Computed values

1. C4Cl4S3 (space group P-1, #2), at 3 GPa: r2SCAN+D3(BJ) conduction-band effective mass 1.43 m_0
2. ordered TiI2.5Br0.5 (space group Amm2, #38), +3% biaxial strain in the (001) plane: HSE06+D3 lattice constant a 6.532 Å, b 13.16 Å, c-axis length 7.095 Å, calculated density 4.412 g/cc, mean nearest-neighbor separation 2.693 Å, shortest Br–neighbor distance in the first coordination shell 2.518 Å
3. Ti5Ir (space group C2/m): r²SCAN average distance from the Ti site to the atoms in its nearest-neighbour shell 2.936 Å
4. SnHfS3Te (space group P3m1, #156): rev-vdW-DF2 formation energy from the elements -0.9 eV/atom
5. DyHO2 (space group P21/m, #11): GGA-PBEsol net magnetic moment μ 1.2 μ_B/atom
6. Ba2MgB2O6 (space group R-3m, #166): GW (G₀W₀@PBE) calculated band gap 6.9 eV
7. K2PdHg2Cl8 (space group C2/m): r²SCAN (remark: doubtful) conduction-band effective mass 1.76 m_0
8. Pd4CuAgSn2 (space group P4/nmm, #129): LDA average DOS within approximately ±0.4 eV of the Fermi level 0.411 states/eV per atom
9. C24H12Cl4N4O2S8 (space group P-1, #2), at 0.5 GPa: HSE06+D3(BJ) calculated band gap 0.0 eV
10. FrK2AgAu2Sb2 (space group C2/m): TASK conduction-band effective mass 0.28 m_0
11. zinc telluride (space group P42/mnm, #136), +3% shear strain between [110] and [001]: HSE06 mean nearest-neighbor separation 2.634 Å, shortest Te–neighbor distance in the first coordination shell 2.629 Å, longest center-to-vertex distance in the Te coordination polyhedron 2.694 Å
12. In (space group R-3m): HISS+SOC average DOS within approximately ±0.2 eV of the Fermi level 0.406 states/eV per atom, mean Fermi velocity ⟨v_F⟩ 13.01 10⁵ m/s
13. SiC2N4 (space group Pn-3m, #224), +1.2% biaxial strain in the (111) plane: G0W0+BSE (remark: doubtful: the result may have an error that comes from the set-up or the analysis) lowest bright exciton energy 5.413 eV, photon energy at which the absorption coefficient reaches 10 μm⁻¹ 5.308 eV, optical reflectance for 589 nm light 5.957 %, refractive index at a wavelength of 589 nm 1.646
14. tetradymite-type Sb2SeTe2, -2% biaxial strain in the (11-20) plane: r2SCAN+D3(BJ) elastic strain energy 5.806 meV per atom, average in-plane stress (tensile positive) -1.549 GPa
15. CoGaGe (space group P4/nmm, #129), +1.2% biaxial strain in the (001) plane: GGA-PBEsol average DOS within approximately ±0.2 eV of the Fermi level 0.411 states/eV per atom, spin polarisation in the vicinity of the Fermi level 14.70 %, highest spin magnetic moment among all atomic sites 0.536 Bohr magnetons, magnetocrystalline anisotropy energy E_MCA (positive favors an easy axis) 0.023 meV per atom, K_u 0.261 MJ/m³, element-resolved orbital moment for the most magnetic element 0.030 Bohr magnetons
16. FeNiHf2O6 (space group R3): SCAN net magnetic moment μ 0.6 μ_B/atom
17. SnSb3 (space group R-3m, #166): LDA average DOS within approximately ±0.2 eV of the Fermi level 0.321 states/eV per atom
18. cubic titanium(II) hydride: r²SCAN average DOS within approximately ±0.2 eV of the Fermi level 0.556 states/eV per atom, mean Fermi velocity ⟨v_F⟩ 1.972 10⁵ m/s
19. TlGaCl6 (space group C2, #5): rev-vdW-DF2 (remark: without LO-TO splitting) highest Γ-point phonon frequency 272 cm⁻¹
20. Ca2FeMoO6 (space group I4/m, #87), on the lattice of Sr2FeMoO6: r²SCAN net magnetic moment μ 0.4 μ_B/atom [measured: unstrained Ca2FeMoO6 (monoclinic double perovskite, P21/c): saturation moment per atom 0.37 μB (ceramic, SQUID magnetometry)]
21. Li5PS4Cl2 (space group Amm2, #38): GGA-PBEsol V/N 18 Å³/atom
22. Yb2NiPdSb2 (space group P-4m2): HSE06 (remark: 4f moments left out) average DOS within approximately ±0.2 eV of the Fermi level 0.532 states/eV per atom, highest spin magnetic moment among all atomic sites 0.001 Bohr magnetons
23. Cd5BeS3Te3 (space group Cm, #8), -2.4% biaxial strain in the (001) plane: SevenNet-l3i5+D3(BJ) (machine-learned potential) V/N 27 Å³/atom
24. NaAg3HfTe4 (space group P-43m, #215): r²SCAN formation energy from the elements -0.6 eV/atom